manganese cobalt germanide MnCoGe [F-43m]; r2SCAN; largest local moment 3.39 μB; net magnetization 0.00 T; magnitude of the spin polarization at the Fermi level 0.0 %; energy of the lowest non-ferromagnetic order relative to the ferromagnetic state -155 meV per magnetic atom [lab value: MnCoGe (Pnma): saturation moment per atom 1.387 μB (polycrystal, 5 K, SQUID magnetometry); MnCoGe (hexagonal Ni2In-type, P63/mmc): ordered moment 2.4 μB (for Mn, NMR)]
cesium silver fluoride Cs3Ag3F13 [P1]; r2SCAN; largest local moment 0.39 μB; net magnetization 0.00 T; energy of the lowest non-ferromagnetic order relative to the ferromagnetic state -1 meV per magnetic atom
EuMgAsF [P4/nmm]; r2SCAN (remark: the magnetic order is undecided); largest local moment 6.75 μB; net magnetization 1.01 T; magnitude of the spin polarization at the Fermi level 100 %; energy of the lowest non-ferromagnetic order relative to the ferromagnetic state 1 meV per magnetic atom
Ni2H [P4/nmm]; r2SCAN; largest local moment 0.76 μB; net magnetization 0.40 T; magnitude of the spin polarization at the Fermi level 65 %; energy of the lowest non-ferromagnetic order relative to the ferromagnetic state 5 meV per magnetic atom
manganese fluoride MnF3 [C2/c]; r2SCAN+U; largest local moment 3.30 μB; energy of the lowest non-ferromagnetic order relative to the ferromagnetic state 8.1 meV per magnetic atom [lab value: ordered moment 4 μB (monoclinic, for Mn, 4.2 K)]
Ca-La-Os compound Ca6La3Os [P21/m]; r2SCAN; largest local moment 0.10 μB; net magnetization 0.02 T; magnitude of the spin polarization at the Fermi level 1 %; energy of the lowest non-ferromagnetic order relative to the ferromagnetic state 34 meV per magnetic atom
cobalt zirconium antimonide Co2ZrSb [Fm-3m]; r2SCAN; largest local moment 1.49 μB; net magnetization 0.54 T; magnitude of the spin polarization at the Fermi level 15 %; energy of the lowest non-ferromagnetic order relative to the ferromagnetic state 61 meV per magnetic atom
nickel niobium oxide NiNbO4 [C2/m]; r2SCAN+U; largest local moment 1.11 μB; net magnetization 0.16 T; magnitude of the spin polarization at the Fermi level 100 %; energy of the lowest non-ferromagnetic order relative to the ferromagnetic state 10 meV per magnetic atom
calcium iron titanium oxide Ca2FeTiO6 [P21/c]; r2SCAN+U; largest local moment 3.45 μB; net magnetization 0.00 T; magnitude of the spin polarization at the Fermi level 0.0 %; energy of the lowest non-ferromagnetic order relative to the ferromagnetic state -7 meV per magnetic atom
Mn-Co-Al compound MnCo4Al3 [Im-3m]; r2SCAN; largest local moment 3.08 μB; net magnetization 0.55 T; magnitude of the spin polarization at the Fermi level 30 %; energy of the lowest non-ferromagnetic order relative to the ferromagnetic state 22 meV per magnetic atom
Cs3NiO2(O2)2 [C2/c]; r2SCAN+U; largest local moment 0.79 μB; net magnetization 0.15 T
cesium vanadium telluride CsV3Te3 [P-1]; r2SCAN+rVV10; largest local moment 1.76 μB; net magnetization 0.00 T; energy of the lowest non-ferromagnetic order relative to the ferromagnetic state -198.5 meV per magnetic atom
calcium manganese iron oxide Ca2MnFeO5 [Pnma]; r2SCAN+U+rVV10; largest local moment 3.66 μB; net magnetization 0.00 T; energy of the lowest non-ferromagnetic order relative to the ferromagnetic state -122 meV per magnetic atom
InCr5S8 [C2/m]; r2SCAN; largest local moment 2.72 μB; net magnetization 0.00 T; energy of the lowest non-ferromagnetic order relative to the ferromagnetic state -12 meV per magnetic atom
Fe(OH)2F [C2]; r2SCAN; largest local moment 3.92 μB; net magnetization 0.00 T; energy of the lowest non-ferromagnetic order relative to the ferromagnetic state -209 meV per magnetic atom
TmFe4Ge2 [P42/mnm]; r2SCAN (remark: 4f moments left out); largest local moment 2.67 μB; net magnetization 1.10 T; magnitude of the spin polarization at the Fermi level 33 %; energy of the lowest non-ferromagnetic order relative to the ferromagnetic state 38 meV per magnetic atom
thallium manganese oxide TlMnO3 [R-3]; r2SCAN+U; largest local moment 3.80 μB; net magnetization 0.80 T; magnitude of the spin polarization at the Fermi level 78 %; energy of the lowest non-ferromagnetic order relative to the ferromagnetic state 78 meV per magnetic atom
silver molybdenum fluoride AgMoF4 [I41md]; r2SCAN+U; largest local moment 1.65 μB; net magnetization 0.00 T; energy of the lowest non-ferromagnetic order relative to the ferromagnetic state -12 meV per magnetic atom
ZrCoPH [P4/nmm]; r2SCAN; largest local moment 0.82 μB; net magnetization 0.00 T; magnitude of the spin polarization at the Fermi level 0.0 %; energy of the lowest non-ferromagnetic order relative to the ferromagnetic state -23 meV per magnetic atom
rubidium titanium bromide RbTiBr3 [Cmcm]; r2SCAN+rVV10; largest local moment 1.43 μB; net magnetization 0.00 T; energy of the lowest non-ferromagnetic order relative to the ferromagnetic state -148 meV per magnetic atom
Mg-Fe-Co compound Mg2FeCo3 [P63/mmc]; PBE; largest local moment 2.40 μB; net magnetization 0.90 T; magnitude of the spin polarization at the Fermi level 51 %; energy of the lowest non-ferromagnetic order relative to the ferromagnetic state 56 meV per magnetic atom
copper magnesium oxide CuMgO2 [Cmme]; r2SCAN; largest local moment 0.55 μB; net magnetization 0.00 T; energy of the lowest non-ferromagnetic order relative to the ferromagnetic state -99 meV per magnetic atom
Mn2CrBrCl5 [P1]; r2SCAN+U+rVV10 (remark: the magnetic order is undecided); largest local moment 4.46 μB; net magnetization 0.00 T; energy of the lowest non-ferromagnetic order relative to the ferromagnetic state -4 meV per magnetic atom
iron cobalt silicide FeCoSi2 [P21]; r2SCAN; largest local moment 0.74 μB; net magnetization 0.28 T; magnitude of the spin polarization at the Fermi level 43 %; energy of the lowest non-ferromagnetic order relative to the ferromagnetic state 24 meV per magnetic atom
manganese iron chloride MnFeCl4 [P21212]; r2SCAN; largest local moment 4.40 μB; net magnetization 0.00 T; energy of the lowest non-ferromagnetic order relative to the ferromagnetic state -56 meV per magnetic atom
sodium nickel aluminum oxide Na2NiAlO4 [P2/m]; r2SCAN+U (remark: the magnetic order is undecided); largest local moment 0.99 μB; net magnetization 0.15 T; energy of the lowest non-ferromagnetic order relative to the ferromagnetic state 0.0 meV per magnetic atom
Co-In-Ga compound Co9In2Ga8 [P4/mmm]; r2SCAN; largest local moment 0.74 μB; net magnetization 0.01 T; magnitude of the spin polarization at the Fermi level 3 %
Gd-Mg-Au compound GdMgAu2 [I4/mmm]; r2SCAN+rVV10; largest local moment 7.12 μB; net magnetization 1.05 T; magnitude of the spin polarization at the Fermi level 7 %; energy of the lowest non-ferromagnetic order relative to the ferromagnetic state 8.4 meV per magnetic atom
NaFeSiF7 [C2/m]; r2SCAN (remark: the magnetic order is undecided); largest local moment 3.41 μB; net magnetization 0.00 T; energy of the lowest non-ferromagnetic order relative to the ferromagnetic state -0.4 meV per magnetic atom
aluminum chromium oxide Al3CrO6 [R-3]; PBE; largest local moment 2.28 μB; net magnetization 0.00 T; energy of the lowest non-ferromagnetic order relative to the ferromagnetic state -172 meV per magnetic atom
potassium sodium ruthenium oxide K2NaRuO4 [P2/c]; r2SCAN; largest local moment 1.44 μB; net magnetization 0.00 T; energy of the lowest non-ferromagnetic order relative to the ferromagnetic state -74.5 meV per magnetic atom
iron ruthenium antimonide FeRuSb4 [P2/m]; r2SCAN; largest local moment 1.68 μB; net magnetization 0.00 T; magnitude of the spin polarization at the Fermi level 0.0 %; energy of the lowest non-ferromagnetic order relative to the ferromagnetic state -38 meV per magnetic atom